Calculated properties

We ran RS-DDH on monoclinic ordered Mg0.125Cd0.5Zn0.375S in Pm, #6 and found that its computed maximum gap around the Fermi energy is 2.760 eV and its computed gap between the highest occupied and lowest unoccupied levels is 2.760 eV.
We ran GW (G0W0@r²SCAN) on a neutral lithium-on-yttrium antisite in tetragonal LiYF4 (24-atom host supercell) (remark: doubtful: the cell, or its vacuum, may be too small for this result) and found that its computed maximum gap around the Fermi energy is 5.737 eV and its computed gap between the highest occupied and lowest unoccupied levels is 4.663 eV. Experiment gives undoped LiYF4 (scheelite, I41/a) a band gap of 10.0 eV.
We ran DD-RSH-CAM on a neutral indium-on-scandium antisite in orthorhombic In1 N4 Sc2 Y1 in Cmmm, #65 (32-atom host supercell) and found that its computed maximum gap around the Fermi energy is 2.230 eV and its computed gap between the highest occupied and lowest unoccupied levels is 2.230 eV.
We ran WC on a substitutional cadmium impurity at the gallium site in zinc-blende GaN in F-43m, #216 (sublattice concentration 1/16) and found that its computed maximum gap around the Fermi energy is 1.544 eV and its computed gap between the highest occupied and lowest unoccupied levels is 0.000 eV. Experiment gives undoped GaN (cubic, F-43m) a band gap of 3.3 eV.
We ran hybrid DFT (HSE06) on Bi substituting for Se in Mg4SeTe3 in R3m (1 in 4) and found that its computed maximum gap around the Fermi energy is 1.174 eV, its computed gap between the highest occupied and lowest unoccupied levels is 0.754 eV, its net μ_spin per cell is 1 μB and its largest atomic spin magnetic moment is 0.330 μB.
When monoclinic As1 Se2 in C2/m, #12 is calculated with HSE06+D3(BJ), the computed maximum gap around the Fermi energy is 1.085 eV and the computed gap between the highest occupied and lowest unoccupied levels is 1.085 eV.
We ran hybrid DFT (HSE06) on a neutral indium-on-gallium antisite (site 2 of 3) in monoclinic Al1 Ga3 In3 Sb7 in Cm, #8 (42-atom host supercell) and found that its computed maximum gap around the Fermi energy is 0.303 eV and its computed gap between the highest occupied and lowest unoccupied levels is 0.303 eV.
We ran hybrid DFT (HSE06) on Sn substituting for Bi in LaCu2BiO2Te2 in P4mm (1 in 4) and found that its computed maximum gap around the Fermi energy is 0.866 eV and its computed gap between the highest occupied and lowest unoccupied levels is 0.000 eV.
When rhombohedral Li2 O6 Pd1 Te1 in R3, #146 is calculated with hybrid DFT (HSE06), the computed maximum gap around the Fermi energy is 3.828 eV and the computed gap between the highest occupied and lowest unoccupied levels is 3.828 eV.
When a substitutional gallium impurity at the arsenic site in orthorhombic Ag3 As1 S4 in Pmn21, #31 (sublattice concentration 1/4) is calculated with DFT (r2SCAN), the computed maximum gap around the Fermi energy is 1.113 eV and the computed gap between the highest occupied and lowest unoccupied levels is 0.000 eV.
When a substitutional scandium impurity at the silver site in chalcopyrite AgInS2 (sublattice concentration 1/8) is calculated with r²SCANh (remark: doubtful: the moment doesn't fit the electron count, so bands are partly filled on this k-mesh), the computed maximum gap around the Fermi energy is 1.091 eV, the computed gap between the highest occupied and lowest unoccupied levels is 0.000 eV, the net μ_spin per cell is 1.25 μB and the largest atomic spin magnetic moment is 0.264 μB. In experiments on undoped AgInS2 (chalcopyrite, I-42d), the band gap is 1.88 eV (300 K, direct).
When P substituting for N (site 3 of 4) in Sc6GaN7 in I4/mmm (14.3% P) is calculated with HISS+SOC (remark: doubtful: the k-points may have missed a band edge, or a crossing of bands), the computed maximum gap around the Fermi energy is 0.361 eV and the computed gap between the highest occupied and lowest unoccupied levels is 0.361 eV.
When a neutral vacant sulfur site (next to 1 In and 2 Sc) in a sheet of In1 S3 Sc1 (20-atom host supercell) is calculated with hybrid DFT (HSE06), the computed maximum gap around the Fermi energy is 2.476 eV and the computed gap between the highest occupied and lowest unoccupied levels is 2.476 eV.
We ran WC on a neutral phosphorus-on-arsenic antisite (next to 2 Al and 2 In) in monoclinic Al1 As2 In5 P4 in Pm, #6 (24-atom host supercell) and found that its computed maximum gap around the Fermi energy is 0.453 eV and its computed gap between the highest occupied and lowest unoccupied levels is 0.453 eV.
When a substitutional lead impurity at the scandium site (site 1 of 2) in monoclinic Sc2 Se3 in C2/c, #15 (sublattice concentration 1/12) is calculated with EV93, the computed maximum gap around the Fermi energy is 1.045 eV and the computed gap between the highest occupied and lowest unoccupied levels is 0.000 eV. When undoped Sc2 Se3 (Fddd) is measured, the band gap is 2.13 eV.
We ran DFT (PBEsol) on a substitutional gallium impurity at the tellurium site in rhombohedral O3 Te1 in R-3c, #167 (sublattice concentration 1/8) and found that its computed maximum gap around the Fermi energy is 1.245 eV and its computed gap between the highest occupied and lowest unoccupied levels is 0.000 eV. When undoped O3 Te1 (VF3-type rhombohedral (phase I, beta-O3 Te1), R-3c) is measured, the band gap is 3.25 eV (powder).
We ran optB86b-vdW on a substitutional arsenic impurity at the antimony site in rhombohedral Bi2 K1 O6 Sb1 in R3, #146 (sublattice concentration 1/4) (remark: doubtful: the cells may differ in a second way, such as a distortion that only some of them made, so their differences needn't come from the stated change) and found that its computed maximum gap around the Fermi energy is 3.059 eV and its computed gap between the highest occupied and lowest unoccupied levels is 3.059 eV.
We ran HSE06+D3(BJ) on a substitutional bismuth impurity at the sulfur site in β-GaS (sublattice concentration 1/16) and found that its computed maximum gap around the Fermi energy is 1.323 eV and its computed gap between the highest occupied and lowest unoccupied levels is 0.000 eV. In experiments on undoped GaS (P63/mmc), the band gap is 2.53 eV.
We ran GW (G0W0@r²SCAN) on S substituting for O (next to 1 Ge, 1 Hf and 1 Si) in HfGeSi2O8 in Cmm2 (1 in 16) and found that its computed maximum gap around the Fermi energy is 5.194 eV and its computed gap between the highest occupied and lowest unoccupied levels is 5.194 eV.
When a substitutional indium impurity at the germanium site in rhombohedral ordered Ge1.5Si1.5N4 in R3, #146 (sublattice concentration 1/6) is calculated with GW (G0W0@r²SCAN), the computed maximum gap around the Fermi energy is 3.021 eV and the computed gap between the highest occupied and lowest unoccupied levels is 0.914 eV.
We ran HSE06+D3(BJ) on monoclinic Pt1 S9 Se1 Sn4 in Cm, #8 and found that its computed maximum gap around the Fermi energy is 2.105 eV and its computed gap between the highest occupied and lowest unoccupied levels is 2.105 eV.
When a substitutional phosphorus impurity at the gallium site (site 2 of 2) in monoclinic Ga2Se3 (sublattice concentration 1/12) is calculated with r²SCANh, the computed maximum gap around the Fermi energy is 1.959 eV and the computed gap between the highest occupied and lowest unoccupied levels is 1.959 eV. Experiment gives undoped Ga2Se3 (β, Cc) a band gap of 1.96 eV (300 K, indirect, electroabsorption).
When a substitutional cadmium impurity at the zinc site (site 1 of 3) in rhombohedral O6 Sc2 Zn3 in R3m, #160 (sublattice concentration 1/9) is calculated with HISS, the computed maximum gap around the Fermi energy is 4.532 eV and the computed gap between the highest occupied and lowest unoccupied levels is 4.532 eV.
When a neutral vacant aluminum site (site 3 of 3) in orthorhombic Al3 Ga3 P1 Sb5 in Pmm2, #25 (24-atom host supercell) is calculated with hybrid DFT (HSE06), the computed maximum gap around the Fermi energy is 0.500 eV and the computed gap between the highest occupied and lowest unoccupied levels is 0.000 eV.